Calculated properties

[PBEsol] orthorhombic ZrPtSi (Pnma), (010) surface plane, 3.9 Å thick: vacuum work function = 4.4 eV
[HSE03] monoclinic ordered Sn₀.₅Ge₀.₅Te (Cm): calculated smallest valence-to-conduction band gap at the same k-point = 0.394 eV
[rev-vdW-DF2] rhombohedral GeBi₂Se₂Te₂ (R3m), two-dimensional crystal, 1L (remark: doubtful): E_vac − E_VBM = 6.0 eV
[PBEsol] lithium fluoride, neutral lithium monovacancy, 32-site supercell: total spin moment ms of the cell = 1 Bohr magnetons, maximum spin magnetic moment on a single atom = 0.083 Bohr magnetons
[PBE] Y9ScIn2N12 (C2/m): V/N = 14 Å3/atom
[HSE06@PBE] Ga2AlAs3 (Imm2): calculated smallest valence-to-conduction band gap at the same k-point = 1.317 eV
[PBE] HfTiSi2 (P21/m), (010) surface, 7.4 Å film: D(E) averaged from about 0.2 eV below to about 0.2 eV above EF = 0.576 states/eV per atom
[RPBE] orthorhombic ZrTiNiSi₃ (Amm2), (010) surface plane, 3.7 Å thick: D(E) averaged from about 0.2 eV below to about 0.2 eV above EF = 1.066 states/eV per atom
[vdW-DF-cx] monoclinic PtPdTe₂Se₂ (Pm), two-dimensional crystal, 2-layer stack: D(E) averaged from about 0.2 eV below to about 0.2 eV above EF = 0.299 states/eV per atom
[PBEsol] monoclinic Ni₂Cu₃ (C2/m), (100) surface plane, 7.2 Å thick: surface energy γ = 2.4 J m⁻²
[PBEsol] monoclinic LaY₃Ta₂Nb₂O₁₆ (C2): ΔH_mix relative to La₂TaNbO₈ (C2) and Y₂TaNbO₈ (C2) = 8.278 meV per atom, hole eff. mass (directional harmonic avg.) = 1.918 m_0
[r2SCAN+D3(BJ)-ATM] orthorhombic Li₂VAlO₄ (Pmmn), (100) surface plane, 4.0 Å thick: magnetic moment per atom = 0.2 μ_B/atom
[PBE] rhombohedral La₂FeAlO₆ (R3̄) (remark: not the ground state): magnetic moment per atom = 0.5 μ_B/atom
[SevenNet-0 (machine-learned potential)] monoclinic GdYIn₂O₆ (Cm): E_form = -2.5 eV/atom
[PBEsol] wurtzite tin carbide: unit-cell edge length a = 3.553 Å, cell parameter along the c axis = 5.818 Å
[revPBE+D3(BJ)] orthorhombic Ba₂Bi₃ (Immm): D(E) averaged from about 0.2 eV below to about 0.2 eV above EF = 0.433 states/eV per atom
[rev-vdW-DF2] 2H-MoS2 (P63/mmc), Sb substituting for Mo, 12.5% Sb: unit-cell edge length a = 3.253 Å, cell parameter along the c axis = 12.15 Å, avg. dopant–NN distance (6 neighbors) = 2.542 Å, lattice volume change on a per-atom basis = 3.948 %
[PET-OMat-S (machine-learned potential)] greenockite (cadmium sulphide): V/N = 26 Å3/atom [lab value: volume = 25.12 Å³/atom (diffraction)]
[r2SCAN+rVV10] orthorhombic KPbP (Imma) (remark: doubtful): D(E) averaged from about 0.4 eV below to about 0.4 eV above EF = 0.234 states/eV per atom
[PBEsol] cubic Laves phase HfZn₂, neutral oxygen in an interstitial position, 24-site supercell: D(E) averaged from about 0.4 eV below to about 0.4 eV above EF = 0.700 states/eV per atom
[PBE] tetragonal SrNi₂As₂ (I4/mmm), (101) surface plane, 3.9 Å thick: E_vac − E_VBM = 4.6 eV
[PBE] cubic Al₃Zn (Pm3̄m), (111) surface plane, 11.6 Å thick: surface energy γ = 0.7 J m⁻²
[PET-OMAD-S (machine-learned potential)] rhombohedral ordered Na₀.₅Li₀.₅NbO₃ (R3): V/N = 11 Å3/atom
[PW91] hexagonal tantalum carbide (P6₃mc), neutral tantalum monovacancy (site 2 of 2), 32-site supercell: D(E) averaged from about 0.4 eV below to about 0.4 eV above EF = 0.383 states/eV per atom